DFT results

rock salt CsI, +3% equibiaxial strain in (111) | DFT-PBEsol | computed band gap: 3.81 eV [observed: unstrained CsI (B2 (CsCl-type), Pm-3m): band gap = 6.3 eV]
Mo2Se3Te [P3m1] | GW (G0W0@PBE) | computed band gap: 0.95 eV [observed: Mo2Se3Te (alloy, P63/mmc): optical gap = 1.42 eV (1 layer, photoluminescence peak)]
Ba3SnTi2O9 [Cmmm] | DFT-r2SCAN | computed band gap: 2.68 eV
Lu3ZrP4 [Pm-3m] | DFT-PBE | computed band gap: 0.00 eV
TiSiO4 [P2] | DFT (LDA) | computed band gap: 3.81 eV
epsilon-FeSi [P213], -0.8% biaxial strain in the (001) plane | GW (G0W0@PBEsol) | computed band gap: 0.21 eV [observed: unstrained FeSi (P213): band gap = 0.06 eV (electrical transport)]
Ge2InSbTe5 [Cm] | DFT-PBE | computed band gap: 0.00 eV
Sn2GeTe3 [P-3m1], +1.6% equibiaxial strain in (10-10) | DFT-r2SCAN | computed band gap: 0.00 eV
Al2O3 [R-3c], at the lattice parameters of Ga2O3 | HSE06@PBE | computed band gap: 5.83 eV [observed: unstrained Al2O3 (α (sapphire), R-3c): band gap = 8.8 eV]
Ga2Se3 [P6_122], at 3 GPa | PBE+D3 | computed band gap: 1.24 eV [observed: Ga2Se3 (phase not stated) at ambient pressure: band gap = 2.0 eV]
MnFeCoPd [P4mm] | vdW-DF-C09 | computed band gap: 0.00 eV
CdSn2ZnO4 [Imm2] | DFT-PBE | computed band gap: 1.16 eV
MgSiO3 [C2/m] | PBE0 | computed band gap: 7.05 eV [observed: MgSiO3 (enstatite, Pbca): band gap = 8.8 eV (300 K, normal-incidence specular reflectance)]
Sb2SeTe2, sheet | PW91 | computed band gap: 0.85 eV
TlCrS2 [R3m] | DFT-PBE | computed band gap: 0.00 eV
Ge3Si3N8 [P-6] | DFT-PBE | computed band gap: 3.28 eV